Computed values

| formula | symmetry | system | method | remark | formation energy per atom [eV per atom] | experiment |
|---|---|---|---|---|---|---|
| ZnWSe4 | P2/c | - | AM05 | - | -0.14 | - |
| trigonal ZnHg5S2Te4 | P3m1, trigonal | - | r2SCAN | - | -0.24 | - |
| rhombohedral Sn2SiGe2 | R3m, rhombohedral | - | SevenNet-0 (machine-learned potential) | - | 0.09 | - |
| orthorhombic Hg6La2SiGe | Amm2, orthorhombic | - | r2SCAN+SOC | doubtful: it includes the strain energy of another functional's geometry | -0.39 | - |
| C12H10As2Te2 | P1 | - | r2SCAN+D3(BJ) | - | 0.19 | - |
| rhombohedral Ni3Nb | R-3m, rhombohedral | - | PBEsol | - | -0.29 | Ni3Nb (Pmmn): formation enthalpy -130 kJ/mol (give or take 0.049, by calorimetry) |
| tetragonal In2CoIr | P4/mmm, tetragonal | - | MACE-MPA-0 (machine-learned potential) | - | 0.04 | - |
| hexagonal SnZnY | P6_3/mmc, hexagonal | - | LDA | doubtful: it includes the strain energy of another functional's geometry | -0.65 | - |
| cubic PdNb3 | Pm-3n, cubic | - | SevenNet-0 (machine-learned potential) | - | -0.18 | - |
| orthorhombic NiLa4O8 | Cmmm, orthorhombic | - | PBEsol | - | -2.86 | - |
| GeAs4STe6 | P-3m1 | - | rev-vdW-DF2 | - | -0.05 | - |
| tetragonal Au4Cu4Ru | I4/mmm, tetragonal | - | SevenNet-l3i5 (machine-learned potential) | doubtful: it relaxed to a cell whose proportions differ from the given one's by over 8% | 0.15 | - |
| ReWO6 | - | freestanding sheet | PBEsol | - | -1.78 | - |
| BaAg2SiS3Se | P21 | - | mBEEF | doubtful: it includes the strain energy of another functional's geometry | -1.00 | - |
| tetragonal SnGaZnCu4Mn | P4/mmm, tetragonal | - | MACE-MPA-0 (machine-learned potential) | - | 0.00 | - |
| scheelite lutetium niobate | I4_1/a, tetragonal | - | r2SCAN | doubtful: two programs disagree under PBEsol | -3.48 | - |
| rhombohedral ScLuCs2S4 | R-3m, rhombohedral | - | PBEsol | - | -1.81 | - |
| orthorhombic Sn2PdSr | Cmcm, orthorhombic | - | OFR2 | - | -0.70 | - |
| Pt5S8Se2 | P-3m1 | - | r2SCAN+D3(BJ) | - | -0.49 | - |
| MoO3 | Cmcm | - | HSE06 | doubtful: it includes the strain energy of another functional's geometry | -1.83 | MoO3 (Pnma): formation enthalpy -753.6 kJ/mol |
| tetradymite Bi2Te2S | - | - | r2SCAN+D3(BJ) | - | -0.36 | - |
| rhombohedral titanium diselenide | R-3m, rhombohedral | - | LDA | - | -1.14 | - |
| monoclinic In2Ru8Sc5Zr | P2/m, monoclinic | - | r2SCAN | - | -0.51 | - |
| cubic NiCuCoTi | F-43m, cubic | - | PBEsol | - | -0.11 | - |